Simulation summary

DFT-PBE gives a Cl-for-Se substitution (6-fold site) in Pb3GeTeSe3 [Cm] (8.33% Cl) a unit-cell parameter a of 8.996 angstrom, a unit cell dimension b of 8.921 angstrom, a c lattice constant of 6.179 angstrom, an average distance from the dopant site to its 6 nearest neighbors of 3.249 angstrom and a change in average atomic volume of 0.185 %.
HSE06@PBE gives CsRbTl2Bi4O8 [C2] a calculated band gap of 3.20 eV.
DFT-PBEsol gives the (111) surface of diamond-cubic Ge [Fd-3m] (6.7 Å film, hydrogen-capped) a CBM depth below vacuum of 4.14 eV.
vdW-DF-C09 gives a sheet of LaZrBr2 [R3m] (2 layers) (remark: doubtful) an E_vac − EF of 4.24 eV.
DFT-PBE gives a neutral Sc vacancy defect in ordered Sc0.25In0.5Al0.25N [C2/m] (32-atom cell) (remark: doubtful: the moment doesn't fit the electron count, so bands are partly filled on this k-mesh) a total spin moment ms of the cell of 2.22 Bohr magnetons and a maximum local spin moment of 0.209 Bohr magnetons.
DFT-PBE gives InBNP(11-20) [P3m1] (8.4 Å film) a surface energy γ of 0.58 J/m^2.
In the lab, W0.5Mo0.5S2 (R3m) shows an optical gap of 1.87 eV (nanostructure, 1 layer, 295 K, reflectance contrast). r²SCAN0 gives ordered W0.5Mo0.5S2 [R3m] a calculated largest gap near EF of 2.168 eV and a calculated energy separation between the highest filled and lowest empty states of 2.168 eV.
DFT-PBEsol predicts that a N-for-S substitution in KAuS [Cmcm] (1 in 8) has a total spin moment ms of the cell of 1 Bohr magnetons and a maximum local spin moment of 0.446 Bohr magnetons.